DFT results

| compound | space group | case | method | remark | result | observed |
|---|---|---|---|---|---|---|
| C6H10Cl4N4Pt | P-1 | at 2 GPa | rVV10 | - | volume 11 Å³/atom | C6H10Cl4N4Pt (P-1) at ambient pressure: volume = 12.77 Å³/atom (293 K, diffraction) |
| ordered Hf$_{0.5}$Ti$_{2.5}$Sn$_{2}$ | P4/m, No. 83 | - | SCAN | doubtful: it includes the strain energy of another functional's geometry | formation energy -0.4 eV/atom | - |
| Ag8Pb | I4/mmm | - | GGA-PBEsol | - | elastic constant C44 39.76 GPa; Poisson's ratio (Hill average) 0.382; longitudinal speed of sound in a polycrystal 3.523 km/s; transverse speed of sound in a polycrystal 1.540 km/s; elastic Debye temperature 198.4 K | - |
| BaAlO3 | Pm-3m | on the lattice of BaInO3 | r²SCAN | - | density of states within about 0.2 eV of the Fermi level 1.126 states/eV per atom; shear modulus (Hill average) 29.52 GPa; Young's modulus (Hill average) 73.52 GPa; elastic constant C11 64.28 GPa; elastic constant C12 40.06 GPa; elastic constant C44 52.78 GPa | - |
| Mn$_{2}$Co$_{3}$Sn | Cmmm, No. 65 | - | PET-OMat-S (machine-learned potential) | - | lowest optical phonon at the zone centre (negative if imaginary) 106.6 cm⁻¹ | - |
| TiNi$_{5}$ | C2/m, No. 12 | - | DFT-LDA | - | density of states within about 0.2 eV of the Fermi level 1.049 states/eV per atom | - |
| Pb3Cd3SSe5 | P3m1 | - | M06-SX | - | calculated band gap 1.1 eV | - |
| TlZnSbBr$_{6}$ | P312, No. 149 | - | GGA-PBEsol | - | lowest optical phonon at the zone centre (negative if imaginary) 18.92 cm⁻¹; mean electronic relative permittivity 4.912; long-wavelength refractive index (mean over directions) 2.216 | - |
| Sr$_{3}$V$_{2}$O$_{8}$ | C2, No. 5 | +0.8% biaxial strain in the (001) plane | GGA-PBEsol | - | volume 14 Å³/atom | unstrained Sr3V2O8 (R-3m): volume = 14.10 Å³/atom (diffraction) |
| Sr8Ir4Fe3Co | R3m | - | PBEsol+DMFT | - | largest lasting moment of a d shell in the paramagnet 2.162 μB; largest instantaneous moment of a d shell 2.470 μB | - |
| CrSCl | Pmmn, No. 59 | +1% biaxial strain in the (001) plane, other dimensions held | rev-vdW-DF2 | - | net magnetic moment 1.0 μB/atom | - |
| Zr3O | P6322 | - | DFT-LDA | doubtful: it includes the strain energy of another functional's geometry | formation energy -1.6 eV/atom | - |
| Kr | R-3m | - | rVV10 | - | calculated band gap 6.8 eV | Kr (solid): band gap = 11.6 eV (between occupied and unoccupied single-particle bands) |
| ZrPd4Au4 | I4/mmm | - | EAM (force field) | - | bulk modulus 151 GPa | - |
| VZrS$_{2}$Se$_{2}$ | C2/m, No. 12 | - | DFT-LDA | - | density of states within about 0.2 eV of the Fermi level 0.610 states/eV per atom; spin polarisation near the Fermi level 82.58 %; largest spin moment on one atom 1.126 μB | - |
| Ta4Re | I4/m | - | r²SCAN | - | formation energy -0.2 eV/atom | - |
| YCr$_{4}$C$_{4}$ | I4/m, No. 87 | - | PBEsol+DMFT | - | calculated band gap 0.0 eV | - |
| Bi$_{2}$S$_{3}$ | P2$_{1}$/m, No. 11 | - | GGA-PBEsol | - | volume 28 Å³/atom | Bi2S3 (Pnma): volume = 25.11 Å³/atom (diffraction) |
| LaAuSe | P4/nmm | - | r²SCAN | - | formation energy -1.3 eV/atom | - |
| GaAl2C | P63/mmc | - | vdW-DF-C09 | - | volume 14 Å³/atom | - |
| ScSbTe | P4/nmm, No. 129 | - | r²SCAN | - | formation energy -1.0 eV/atom | - |
| Ta$_{5}$Ru | Cmmm, No. 65 | - | revTPSS | - | calculated band gap 0.0 eV | - |
| In$_{5}$N$_{2}$As$_{3}$ | Imm2, No. 44 | - | MS0 | - | calculated band gap 0.0 eV | - |
| GeSi$_{6}$C | Amm2, No. 38 | +1.5% uniaxial strain along [001] | optB86b-vdW | - | density of states within about 0.2 eV of the Fermi level 0.086 states/eV per atom | - |